First-principles data

- SrMgZnIn2 [I-4m2]: r2SCAN electronic DOS in a window of about ±0.2 eV centered on the Fermi energy 0.425 states/eV per atom, orientationally averaged unscreened plasma frequency 5.305 eV, ω_p (basal plane) 5.083 eV, bare c-axis plasma frequency ω_p,c 5.722 eV, product of resistivity and electron mean free path, averaged over directions 14.73 10⁻¹⁶ Ω m², ρλ perpendicular to the c-axis 15.64 10⁻¹⁶ Ω m²
- NiPtCuAl [Pmmm], lattice parameters set to AgPtCuAl values: LDA (VWN) electronic DOS in a window of about ±0.2 eV centered on the Fermi energy 0.288 states/eV per atom, mean Fermi velocity ⟨v_F⟩ 4.215 10⁵ m/s, largest local spin magnetic moment μ_spin 0.000 Bohr magnetons
- SnVGe2 [Pmc21], lattice parameters set to SnSiGe2 values: PBEsol electronic DOS in a window of about ±0.2 eV centered on the Fermi energy 0.867 states/eV per atom, spin polarization near the Fermi level 24.79 %, largest local spin magnetic moment μ_spin 0.910 Bohr magnetons
- NbPt [P4/mmm]: PBEsol+SOC electronic DOS in a window of about ±0.2 eV centered on the Fermi energy 0.595 states/eV per atom
- Li2AuSi [F-43m], on the lattice of Li2AuGe: LDA electronic DOS in a window of about ±0.2 eV centered on the Fermi energy 0.271 states/eV per atom, mean Fermi velocity ⟨v_F⟩ 9.317 10⁵ m/s
- VNi2Si2 [I4/mmm]: TPSS electronic DOS in a window of about ±0.2 eV centered on the Fermi energy 0.390 states/eV per atom, spin polarization near the Fermi level -44.95 %, largest local spin magnetic moment μ_spin 0.869 Bohr magnetons
- MnRuPdAl [F-43m], lattice parameters set to MnRuNiAl values: mBEEF electronic DOS in a window of about ±0.2 eV centered on the Fermi energy 0.491 states/eV per atom, mean Fermi velocity ⟨v_F⟩ 2.485 10⁵ m/s, spin polarization near the Fermi level 83.01 %, largest local spin magnetic moment μ_spin 3.656 Bohr magnetons
- Mn2FeZn [P4/mmm]: HSE06 (remark: doubtful: it relaxed to a cell whose proportions differ from the given one's by over 8%) electronic DOS in a window of about ±0.2 eV centered on the Fermi energy 0.264 states/eV per atom, spin polarization near the Fermi level -1.55 %, Voigt–Reuss–Hill shear modulus 54.85 GPa, Young's modulus (Voigt–Reuss–Hill average) 136.0 GPa, c11 139.3 GPa, c12 32.59 GPa
- MgCuO2 [Cmme], +3% uniaxial strain along [010], other dimensions held: r2SCAN electronic DOS in a window of about ±0.2 eV centered on the Fermi energy 0.259 states/eV per atom, E_strained − E_unstrained 7.694 meV/atom, uniaxial stress σ (positive in tension) 8.191 GPa
- Pd2CuAl3 [P-3m1]: r2SCAN electronic DOS in a window of about ±0.2 eV centered on the Fermi energy 0.205 states/eV per atom
- C15 NbCr2 [Fd-3m], +1% biaxial strain in the (001) plane: r²SCAN+rVV10 electronic DOS in a window of about ±0.2 eV centered on the Fermi energy 0.982 states/eV per atom, E_strained − E_unstrained 1.879 meV/atom, ⟨σ_∥⟩ (tension positive) 2.188 GPa
- Lu4C2SbAs [P-6m2]: r2SCAN electronic DOS in a window of about ±0.2 eV centered on the Fermi energy 0.248 states/eV per atom
- MgScTi [P4/nmm]: r²SCAN-L electronic DOS in a window of about ±0.2 eV centered on the Fermi energy 1.194 states/eV per atom
- Sc6Al2CN [Fm-3m], uniaxial [111] strain of -2.4%: WC electronic DOS in a window of about ±0.2 eV centered on the Fermi energy 0.333 states/eV per atom
- TaAgZnIn [P4mm], lattice parameters set to ZrAgZnIn values: LDA electronic DOS in a window of about ±0.2 eV centered on the Fermi energy 0.333 states/eV per atom, mean Fermi velocity ⟨v_F⟩ 5.215 10⁵ m/s
- hexagonal close-packed Ti, (10-10) plane strained biaxially by +1%: PBEsol electronic DOS in a window of about ±0.2 eV centered on the Fermi energy 1.151 states/eV per atom, mean Fermi velocity ⟨v_F⟩ 2.673 10⁵ m/s, orientationally averaged unscreened plasma frequency 3.885 eV, product of resistivity and electron mean free path, averaged over directions 11.37 10⁻¹⁶ Ω m², E_strained − E_unstrained 1.988 meV/atom, ⟨σ_∥⟩ (tension positive) 1.794 GPa; vs lab value: unstrained Ti (P63/mmc): plasma energy 2.52 eV (Drude fit by eye to infrared optical constants)
- WReS3Te [P3m1], +1.12% shear deformation between [0001] and [1-100]: r²SCAN+D3(BJ) electronic DOS in a window of about ±0.2 eV centered on the Fermi energy 0.382 states/eV per atom, E_strained − E_unstrained 0.107 meV/atom, tangential stress 0.158 GPa
- NiAs-type IrSn [P63/mmc], +1.5% biaxial strain in (11-20), no Poisson relaxation: PBEsol electronic DOS in a window of about ±0.2 eV centered on the Fermi energy 0.398 states/eV per atom, mean Fermi velocity ⟨v_F⟩ 7.669 10⁵ m/s, E_strained − E_unstrained 10.40 meV/atom, ⟨σ_∥⟩ (tension positive) 5.526 GPa
- L12 Cu3Al: PBEsol electronic DOS in a window of about ±0.2 eV centered on the Fermi energy 0.298 states/eV per atom, mean Fermi velocity ⟨v_F⟩ 10.54 10⁵ m/s, orientationally averaged unscreened plasma frequency 8.883 eV, product of resistivity and electron mean free path, averaged over directions 6.948 10⁻¹⁶ Ω m²
- RuCo2Al3 [P4/mmm]: r2SCAN electronic DOS in a window of about ±0.2 eV centered on the Fermi energy 0.352 states/eV per atom, Voigt–Reuss–Hill shear modulus 133.8 GPa, Young's modulus (Voigt–Reuss–Hill average) 329.0 GPa, c11 354.8 GPa, c12 116.9 GPa, c13 128.9 GPa
- ordered Sn0.5Ge3.5C [I-4m2], (100) plane strained biaxially by +1%: HSE06 (remark: doubtful) electronic DOS in a window of about ±0.2 eV centered on the Fermi energy 0.143 states/eV per atom
- PtPdPb [C2/m]: optB86b-vdW electronic DOS in a window of about ±0.2 eV centered on the Fermi energy 0.375 states/eV per atom
- CuGaSn [F-43m], lattice parameters set to NiGaSn values: PBEsol electronic DOS in a window of about ±0.2 eV centered on the Fermi energy 0.320 states/eV per atom, mean Fermi velocity ⟨v_F⟩ 11.52 10⁵ m/s
- ordered BaHf0.5Zr0.5P2 [P2/m]: r2SCAN electronic DOS in a window of about ±0.2 eV centered on the Fermi energy 0.121 states/eV per atom, Voigt–Reuss–Hill shear modulus 47.53 GPa, Young's modulus (Voigt–Reuss–Hill average) 118.0 GPa, VRH Poisson's ratio 0.241, isotropic aggregate V_P 4.989 km s⁻¹, polycrystalline transverse sound velocity 2.915 km s⁻¹
- In4N3Sb [Pm]: PBEsol electronic DOS in a window of about ±0.2 eV centered on the Fermi energy 0.177 states/eV per atom
- Ti2ZrS3Se3 [P3m1], P = 2 GPa: r2SCAN electronic DOS in a window of about ±0.2 eV centered on the Fermi energy 0.172 states/eV per atom
- La2InGe [Fm-3m]: WC electronic DOS in a window of about ±0.2 eV centered on the Fermi energy 0.836 states/eV per atom, mean Fermi velocity ⟨v_F⟩ 4.113 10⁵ m/s
- Mg2La2Au2Si3Ge [C2]: r2SCAN electronic DOS in a window of about ±0.2 eV centered on the Fermi energy 0.342 states/eV per atom
- VWPt6 [P-6m2]: LDA electronic DOS in a window of about ±0.2 eV centered on the Fermi energy 0.687 states/eV per atom
- CaY2Pt3 [P4/mmm], lattice parameters set to CaSc2Pt3 values: SCAN electronic DOS in a window of about ±0.2 eV centered on the Fermi energy 0.408 states/eV per atom
- Ru2Ga3 [I4/mmm]: rev-vdW-DF2 (remark: doubtful) electronic DOS in a window of about ±0.2 eV centered on the Fermi energy 0.426 states/eV per atom
- Sc2TiO [P63/mmc], on the lattice of Sc2ZrO: PBEsol+U electronic DOS in a window of about ±0.2 eV centered on the Fermi energy 0.903 states/eV per atom